First-principles data

Within r²SCAN, a P dopant on a Pb site (PPb) (3-fold site) in Pb₃O₄ [No. 135] (1/12 substitution) is found to have a c-axis length of 6.682 Å, an average bond length at the dopant site (3 nearest neighbors) of 1.637 Å and a volume change per atom of -0.584 %. Within r²SCAN, a Ga dopant on an Au site (GaAu) (site 4 of 4) in In₂CuAu₉ [No. 123] (1/18 substitution) is found to have a c-axis length of 13.20 Å, an average bond length at the dopant site (12 nearest neighbors) of 2.900 Å and a volume change per atom of 0.483 %. A Re dopant on a Li site (ReLi) in layered NbLiO₂ (1/8 substitution) was studied in r²SCAN (remark: doubtful), where its c-axis length equals 10.45 Å. Within GGA-PBEsol, a Rh dopant on a Pt site (RhPt) (11-fold site) in Pt₂Si [No. 157] (1/18 substitution) is found to have a c-axis length of 3.577 Å, an average bond length at the dopant site (11 nearest neighbors) of 2.730 Å and a volume change per atom of -0.019 %. A S dopant on a Br site (SBr) (site 1 of 2) in In₂YCsBr₆ [No. 146] (1/18 substitution) was studied in GGA-PBEsol, where its c-axis length equals 21.31 Å, its ⟨d_NN⟩ at the dopant site equals 2.541 Å and its volume change per atom equals -5.403 %. Within GGA-PBEsol, LiS [No. 69] is found to have a c-axis length of 8.399 Å, a ρ of 1.585 g/cm³, an average nearest-neighbor distance ⟨d_NN⟩ of 2.270 Å and a mean nearest-neighbour (NN) distance of lithium for a coordination number of 4 of 2.444 Å. A Re dopant on an Y site (ReY) in YSi₂ [No. 191] (dopant: Re, 12.5%) was studied in r²SCAN, where its c-axis length equals 3.930 Å, its average bond length at the dopant site (12 nearest neighbors) equals 2.962 Å and its volume change per atom equals -1.115 %. Within r²SCAN, Bi substituting for W in WO3 [P4/nmm] (12.5% Bi) (remark: doubtful) is found to have a c-axis length of 3.934 Å and a volume change per atom of 2.327 %. Si substituting for N in P4N3Cl11 [R3] (1 in 6) was studied in r²SCAN, where its c-axis length equals 15.21 Å, its average bond length at the dopant site (2 nearest neighbors) equals 2.274 Å and its volume change per atom equals 6.791 %. Within GGA-PBEsol, a Zn dopant on a Li site (ZnLi) in BiTlLi₂Cl₆ [No. 148] (1/6 substitution) is found to have a c-axis length of 22.44 Å, an average bond length at the dopant site (6 nearest neighbors) of 2.482 Å and a volume change per atom of 2.320 %. An Al dopant on a Te site (AlTe) in InSiTe₃ [No. 162] (1/18 substitution) was studied in r2SCAN+rVV10, where its c-axis length equals 7.134 Å, its ⟨d_NN⟩ at the dopant site equals 2.455 Å and its volume change per atom equals 0.961 %. Within r²SCAN, a Cl dopant on a Te site (ClTe) in BiIn₄Te₂ [No. 141] (1/8 substitution) is found to have a c-axis length of 9.657 Å. Within HSE, KH₄F₅ [No. 88] (remark: doubtful: two programs disagree under PBEsol) is found to have a c-axis length of 13.19 Å. Experimentally, it has a = 6.384, c = 13.227 Å (scheelite type, single crystal, single-crystal X-ray diffraction). Within HSE, SrAgTeF [P4/nmm] (remark: doubtful: two programs disagree under PBEsol) is found to have a c-axis length of 9.703 Å. When SrAgTeF (P4/nmm) is measured, c = 9.595 Å. Within r²SCAN, a Ga dopant on an Au site (GaAu) (site 4 of 5) in AgAu₁₂Pt₃ [No. 123] (1/24 substitution) is found to have a c-axis length of 16.39 Å, an average bond length at the dopant site (12 nearest neighbors) of 2.834 Å and a volume change per atom of -0.241 %. Within r²SCAN, Pb₇SSe₄Te₂ [No. 42] is found to have a c-axis length of 44.13 Å. Within r2SCAN+D3(BJ), a Sc dopant on a Nb site (ScNb) in 2H-NbSe₂ (dopant: Sc, 12.5%) (remark: doubtful: a label or description may not fit the structure that was computed) is found to have a c-axis length of 12.88 Å. A S dopant on a N site (SN) in BZrN₂Cl [No. 119] (1/10 substitution) was studied in r²SCAN, where its c-axis length equals 8.968 Å, its ⟨d_NN⟩ at the dopant site equals 1.703 Å and its volume change per atom equals 5.994 %. Within GGA-PBEsol, an Au dopant on a Co site (AuCo) (4-fold site) in Fe2P-type Co₂P (1/18 substitution) is found to have a c-axis length of 3.344 Å, an average bond length at the dopant site (4 nearest neighbors) of 2.427 Å and a volume change per atom of 3.595 %. S substituting for C (site 2 of 4) in Zr6NbMoC8 [C2/m] (1 in 24) was studied in r²SCAN (remark: doubtful: the cell's symmetry or starting geometry may have kept it from a lower structure), where its c-axis length equals 21.53 Å and its volume change per atom equals 1.563 %. NaHF₂ [No. 58] was studied in r²SCAN (remark: doubtful: two programs disagree under PBEsol), where its c-axis length equals 3.347 Å. Within GGA-PBEsol, Li2SrPH [Cmcm] (remark: doubtful) is found to have a c-axis length of 7.095 Å. Within r²SCAN, an Al dopant on an As site (AlAs) (4-fold site) in CuYAs₂ [No. 12] (1/16 substitution) is found to have a c-axis length of 10.14 Å, an average bond length at the dopant site (4 nearest neighbors) of 2.416 Å and a volume change per atom of 0.827 %. Within r²SCAN, a Se dopant on a Li site (SeLi) in ferroelectric TaLiO₃ (1/8 substitution) (remark: doubtful) is found to have a c-axis length of 13.70 Å.